Calculated properties

## InScSe<sub>2</sub> (R-3m)
r2SCAN+rVV10 results
calculated energy gap: 0.24 eV

## U<sub>3</sub>TlO<sub>9</sub> (P6/mmm)
DFT-r2SCAN results
calculated energy gap: 0.00 eV

## SnZnK<sub>2</sub>Se<sub>4</sub> (I-42m)
DFT-HSE06 results
calculated energy gap: 2.76 eV

## 8H-carborundum (P6<sub>3</sub>mc), start: r²SCAN
GW (G₀W₀@r2SCAN) results
calculated energy gap: 3.02 eV
experimental value: band gap = 2.86 eV (8H, indirect, exciton gap)

## lizardite (Mg<sub>3</sub>Si<sub>2</sub>O<sub>9</sub>H<sub>4</sub>) (P31m)
DFT-HSE06 results
calculated energy gap: 6.28 eV

## Ag<sub>2</sub>KPS<sub>4</sub> (I-42m)
DFT-HSE06 results
calculated energy gap: 2.21 eV
experimental value: band gap = 2.92 eV (powder, optical absorption edge)

## La3SnTe2 (C2/c)
r2SCAN+rVV10 results
calculated energy gap: 0.00 eV

## strontium nickel molybdate (C2/m)
DFT-HSE06 results
calculated energy gap: 3.61 eV
experimental value: Sr2NiMoO6 (I4/m): band gap = 2.1 eV (nanostructure, optical absorption)

## Sn<sub>16</sub>In<sub>31</sub>WS<sub>16</sub> (P2)
DFT-HSE06 results
calculated energy gap: 0.00 eV

## SnBeAg<sub>2</sub>Te<sub>4</sub> (I-4)
DFT-HSE06 results
calculated energy gap: 1.08 eV

## Ag<sub>3</sub>AsSe<sub>3</sub> (R3c)
r2SCAN+rVV10 results
calculated energy gap: 0.86 eV

## Ba2Hf3O8 (C2/m)
DD-RSH-CAM with spin-orbit coupling results
calculated energy gap: 7.26 eV

## Ga<sub>7</sub>Pt<sub>3</sub> (Im-3m)
DFT-r2SCAN results
calculated energy gap: 0.00 eV

## CuBi<sub>24</sub>Sb<sub>7</sub>Te<sub>48</sub> (Cm)
DFT-HSE06 results
calculated energy gap: 0.00 eV

## Cs<sub>2</sub>AsCl<sub>5</sub> (I4mm)
DFT-HSE06 results
calculated energy gap: 4.08 eV

## realgar (As4S4) (P21/c)
an optimally tuned hybrid with spin-orbit coupling results
calculated energy gap: 2.86 eV
experimental value: band gap = 2.5 eV (realgar)